Simulation summary

Calculations on the Pt₃Sc₄Li (105) surface in I4/mmm, no. 139 with r²SCAN yield a work function of 3.02 eV.
Calculations on the Al₂Pd₃Hf₃ (001) surface in C2/m, no. 12 with r²SCAN yield a specific surface energy of 1.65 J/m².
Calculations on the SnHgCu₂Se₂S₂ (111) surface in C2, no. 5 with r2SCAN+rVV10 yield a specific surface energy of 0.54 J/m².
Calculations on a neutral O vacancy in PdLa₂O₄ in Cmce, no. 64 with r²SCAN yield a vacancy-induced change in total magnetic moment of 0.00 Bohr magnetons.
Calculations on corundum (Al₂O₃) (non-spin-polarized) with r²SCAN yield an average volume per atom of 8.5 Å³ per atom. Measurements on Al2O3 (R-3c) find a volume of 8.49 Å³/atom (298 K, diffraction).
Calculations on NaCo2Si3 in Cmcm with r2SCAN+rVV10 yield a formation energy of -0.27 eV/atom.
Calculations on a neutral Cd vacancy in Cd₂Si₂AsP₃ in C2, no. 5 (Cd-rich regime) with r2SCAN+rVV10 yield an E_form of 2.87 eV.
Calculations on In₂Ca₃As₄ in Pnnm, no. 58 with r2SCAN+rVV10 yield a G of 33 GPa and a Young's modulus of 83 GPa.
With r2SCAN+rVV10, we obtain for Zn₄P₆ON₁₂ in I-43m, no. 217 a K0 of 173 GPa.
Calculations on an interstitial Fe atom in Cu₄Zr₃Ge₆ in I4/mmm, no. 139 with revTPSS yield an Eb of one added Fe atom of 0.13 eV, a ΔV on adding one Fe atom of 9.2 Å³ and a change in total magnetic moment of the cell on adding one Fe atom of 0.00 Bohr magnetons.
With HSE, we obtain for Ca2Sn3O8 in C2/m a calculated Eg of 4.32 eV.
Calculations on Na2CeMnO4 in I-4m2 with r2SCAN+U yield a calculated minimum direct energy gap of 1.33 eV and a bandgap calculated with spin–orbit coupling (SOC) of 1.21 eV.
With GGA-PBEsol, we obtain for Al₃TaZr₄ in I4/mcm, no. 140 (compare: elements) an Eg (PBEsol) of 0.00 eV.
With r²SCAN, we obtain for Os₄Sc₁₁ in Fm-3m, no. 225 a K0 of 107 GPa.
With r2SCAN+U, scaled to measurement, we obtain for Ba2ZnV2O8 in P21/c a Mn²⁺ emission energy (r2SCAN+U) of 2.06 eV.
With the study of a defect (r2SCAN, against HSE06's band edges, with one trapped carrier's self-interaction removed), we obtain for an Ag substitutional on Zn in ZnMgSi₂As₄ in I-4, no. 82 a defect formation energy E_f (EF at midgap, most favorable chemical potentials) of 0.32 eV and a formation energy of the defect on its preferred site (Fermi level at midgap, most favourable chemical potentials) of 0.32 eV.